MnFe5In4 (P4/mmm, No. 123)
functional: PBEsol+DMFT
theoretical band gap: 0.0 eV

TbPtC2 (Amm2, No. 38), [100] axis strained uniaxially by -2%
functional: r²SCAN
theoretical band gap: 0.0 eV

rutile VO2 (P4_2/mnm, No. 136), [110] axis strained uniaxially by +1.2%
functional: r²SCAN
theoretical band gap: 0.0 eV
observed: unstrained VO2 (phase not stated): band gap = 0.6 eV (insulating phase)

CaMgAu2Si2 (P-3m1, No. 164)
functional: vdW-DF-C09
theoretical band gap: 0.0 eV

Al4Te2SeS (R3m)
functional: HSE06+D3(BJ)
theoretical band gap: 1.5 eV

stannite-type Cu2CdSiTe4, (110) in-plane biaxial strain of +2.4%, no out-of-plane cell relaxation
functional: revPBE0
theoretical band gap: 1.8 eV

C10H14O4Pt (P-1), +1% biaxial strain in the (001) plane
functional: optB88-vdW
theoretical band gap: 2.3 eV

VPtSSe3 (P3m1)
functional: GGA-PBEsol
theoretical band gap: 0.0 eV

Ta5NbMo6 (Immm, No. 71)
functional: r²SCAN
theoretical band gap: 0.0 eV

Na2InNiF8 (P2/m, No. 10)
functional: HSE
theoretical band gap: 3.3 eV

NiZn13 (C2/m)
functional: TASK
theoretical band gap: 0.0 eV

ZrNbSe3Te (Pm, No. 6), biaxially strained by +3% in the (001) plane
functional: HSE12s
theoretical band gap: 0.0 eV

wurtzite ZnSe (P6_3mc, No. 186), [11-20] axis strained uniaxially by -3%
functional: GGA-PBEsol
theoretical band gap: 1.2 eV
observed: unstrained ZnSe (wurtzite, P63mc): band gap = 2.8 eV

BeHgZn2Te4 (R3m, No. 160)
functional: HSE
theoretical band gap: 1.5 eV

Ga6Se5S (P3m1, No. 156)
functional: HSE06+D3(BJ)
theoretical band gap: 1.9 eV

CaCdMo2O8 (I-4, No. 82)
functional: r2SCAN50
theoretical band gap: 7.4 eV

TiPdGe (P-62m, No. 189), [1-100] axis strained uniaxially by +1%
functional: MS-B86bl
theoretical band gap: 0.0 eV

SrCaFeGeO6 (P4_2/mmc, No. 131)
functional: GGA-PBEsol
theoretical band gap: 0.0 eV

AgAlS2 (P-4m2, No. 115)
functional: GGA-PBEsol
theoretical band gap: 1.4 eV
observed: AgAlS2 (I-42d): band gap = 3.13 eV (single crystal, room-temperature gap)

CsHgN3O6 (R3, No. 146), biaxially strained by -4.5% in the (0001) plane
functional: TASK
theoretical band gap: 1.7 eV

Ag4Ge2S4TeSe (Cm, No. 8)
functional: CAM-B3LYP
theoretical band gap: 4.1 eV

K2CoTe2 (Ibam, No. 72), without spin polarization
functional: HSE
theoretical band gap: 0.0 eV

Hf3FeRh2 (P4/mmm), +2.4% biaxial strain in the (001) plane, other dimensions held
functional: AM05
theoretical band gap: 0.0 eV

V2MoC2 (Cmc2_1, No. 36), using the V2CrC2 cell parameters
functional: TPSS
theoretical band gap: 0.0 eV